First-principles data

1. Al<sub>5</sub>P<sub>2</sub>As<sub>2</sub>Sb (010) (Imm2), d<sub>slab</sub> = 8.1 Å: HSE06 hybrid DFT calculated E<sub>gap</sub> 1.3 eV
2. WN (P63mc), (10-10) surface, 7.5 Å film: DFT-LDA calculated E<sub>gap</sub> 0.0 eV
3. matlockite-type BiOBr, freestanding sheet, 2-layer slab: HSE06@PBE calculated E<sub>gap</sub> 3.1 eV; vs measured: bulk BiOBr (P4/nmm): band gap 2.65 eV (powder, diffuse-reflectance absorption edge)
4. ordered InP<sub>0.5</sub>Sb<sub>0.5</sub> (P3m1): HSE06 hybrid DFT calculated E<sub>gap</sub> 0.0 eV
5. ordered Sn<sub>0.375</sub>Si<sub>0.125</sub>Ge<sub>0.5</sub> (P3m1): DFT-LDA calculated E<sub>gap</sub> 0.0 eV
6. CaCu<sub>2</sub>ZrSn<sub>2</sub> (R3m): DFT (PBE) calculated E<sub>gap</sub> 0.0 eV
7. ordered BiSbSe₀.₅S₀.₅Te₂ (Cm, No. 8), two-dimensional structure, 2 layers: optB88-vdW calculated E<sub>gap</sub> 0.4 eV
8. zinc-blende InP (110) (F-43m), d<sub>slab</sub> = 10.5 Å: HSEsol calculated E<sub>gap</sub> 1.7 eV; vs measured: bulk InP (zincblende, F-43m): band gap 1.42 eV